First-principles data

crystal	symmetry	system	observed	method	remark	IP [eV]
SnGe3	R3m	(11-20) surface, 10.6 Å film, hydrogen-capped	-	DFT (PBE)	-	4.4
Al2 N1 P1 (11-20)	P3m1	5.2 Å thick film	-	DFT (r2SCAN)	-	5.6
Cd3 Se1 Te2 (100)	I-4m2	6.7 Å thick film	-	DFT (PBEsol)	-	5.3
rutile-type SiO2 (001)	-	12.1 Å thick film	SiO2 (amorphous): ionisation energy 9.4 eV	PBEsol+D3	-	6.5
α-SnS	Pnma	2D sheet, 3-layer-thick film	SnS (Pnma): ionisation energy 4.71 eV (single crystal, 300 K, XPS)	r²SCAN+rVV10	-	4.6
Al1 Ga3 N4 (010)	Cm	6.3 Å thick film	-	DFT (PBEsol)	-	5.9
Cd1 O3 Si1 (100)	C2/m	6.7 Å thick film	-	DFT (PBE)	-	7.0
AgCl	-	(001) film, about 11 Å thick	-	DFT (r2SCAN)	-	5.8
Ge1 Se1 Sn2 Te2 (11-20)	P3m1	8.7 Å thick film	-	DFT (PBE)	-	4.7
Hf2 N2 O1 (101)	I4/mmm	7.4 Å thick film	-	PW91	-	5.0
Pt1 Se4 Sn1	P2/c	2D sheet, 2-layer-thick film	-	DFT (PBE)	-	5.7
Ba3SrBi2	Immm	(100) surface, 10.6 Å film	-	DFT (PBE)	-	2.4
Bi2 Cd1 K2 Zn1 (11-20)	P-6m2	7.2 Å thick film	-	DFT (PBEsol)	-	3.8
Si2CGe	P63mc	(11-20) surface, 8.6 Å film	-	DFT (PBEsol)	-	4.5
GeSb2SeTe3	R3m	sheet, 1 layer	-	DFT-LDA	doubtful	5.9
Hf2 S6 Zr1	C2/m	2D sheet, 1-layer-thick film	-	DFT (PBE)	-	6.6
Ge1 Pt1 S2 Se2	P2/m	2D sheet, 1-layer-thick film	-	HSEsol	-	6.5
rocksalt SrTe (110)	-	9.5 Å thick film	-	RPBE	-	4.2
Mo1 S1 Se1	P3m1	2D sheet, 3-layer-thick film	-	r²SCAN+rVV10	doubtful	4.9
delta-GaSe	-	2D sheet, 1-layer-thick film	GaSe (P-6m2): ionisation energy 5.4 eV (ultraviolet photoemission in ultrahigh vacuum)	HSE06@PBE	-	6.3
InAlP2	P3m1	(11-20) surface, 14.0 Å film	-	DFT-LDA	-	5.5
Ca1 Si1 Sr1 (100)	Pnma	8.1 Å thick film	-	DFT (PBE)	-	2.2
ZrTiO4	Pmn21	(100) surface, 3.9 Å film	-	PBE+U	-	7.3
Al1 N1	-	2D sheet	-	WC	-	5.4
Sb2S3	R-3m	sheet, 1 layer	-	r²SCAN+D3(BJ)	-	5.9
C1 Li1 (100)	Immm	7.3 Å thick film	-	LAK	-	6.3
rhombohedral Al4C3 (11-20)	-	8.3 Å thick film	-	LAK	-	4.9
cubic InN (110)	-	14.1 Å thick film	-	DFT (PBEsol)	-	5.2
wurtzite BP (10-10)	-	13.9 Å thick film	-	DFT-LDA	-	5.2
CaF2	Fm-3m	(111) surface, 18.8 Å film	CaF2 (Fm-3m): ionisation energy 11.96 eV (printed as work function, Fermi energy plus half the gap)	DFT-LDA	-	8.4
InGaNAs	P3m1	(11-20) surface, 5.3 Å film	-	DFT (PBE)	-	4.6
Ge3 S5 Se3 Sn1	-	2D sheet	-	hybrid DFT (HSE06)	doubtful	6.2